PBEsol gives rhombohedral CaSnNCl (R3m) a ΔEf of -1.08 eV atom⁻¹.

MACE-MPA-0 (machine-learned potential) predicts that rhombohedral Mg4MnO5 (R-3m) has an arithmetic mean of the Voigt and Reuss shear moduli of 92.06 GPa, an E_VRH of 228.4 GPa, a C11 of 291.6 GPa, a C12 of 90.71 GPa, a C13 of 65.79 GPa and a C33 of 294.4 GPa.

PBE predicts that rhombohedral Na2SiMoO6 (R-3) (remark: doubtful) has an electron band mass of 0.72 m₀.

PBEsol predicts that cubic Laves phase yttrium dialuminide (remark: without LO-TO splitting) has an ω_max(Γ) of 389 cm^-1.

PET-OMat-S (machine-learned potential) predicts that orthorhombic CuCdGa4Bi4 (C222) (4.5 GPa) has a mean atomic volume of 24.0 A^3/atom.

PET-MAD-S 1.6+D3(BJ) (machine-learned potential) gives CuBiSeCl2 (Cmcm) (+1.6% biaxial strain in the (001) plane) a mean atomic volume of 22.9 A^3/atom.

r2SCAN gives trigonal TiMo3CN3 (P3m1) ((0001) in-plane biaxial strain of +1.6%, no out-of-plane cell relaxation) a density of electronic states g(E) within roughly 0.2 eV on either side of the Fermi level of 0.334 states/eV per atom, a strain-induced change in total energy of 12.09 meV atom⁻¹ and a direction-averaged in-plane stress σip (positive for tension) of 11.82 GPa.

PBE gives orthorhombic Pt3GeSi (Cmcm) (-1% biaxial strain parallel to (001)) a mean atomic volume of 15.7 A^3/atom.

PBE predicts that monoclinic Ca2WMoO8 (C2) (-0.5% biaxial strain parallel to (010)) (remark: doubtful) has a hole conductivity effective mass (directional harmonic mean) of 3.617 m₀.

HSE06@PBE gives trigonal LaLuO3 (lanthanum lutetium oxide) (P3m1) a calculated bandgap energy of 6.07 eV. As measured, LaLuO3 (Pnma) has an optical gap of 5.6 eV (at an unstated temperature, on a single crystal).

AM05 predicts that Fe2AlO4 spinel (Fd-3m) has a net magnetization of 1.29 μB per atom.

PBE gives hexagonal KTiPBr2 (P-6m2) a density of electronic states g(E) within roughly 0.2 eV on either side of the Fermi level of 0.235 states/eV per atom.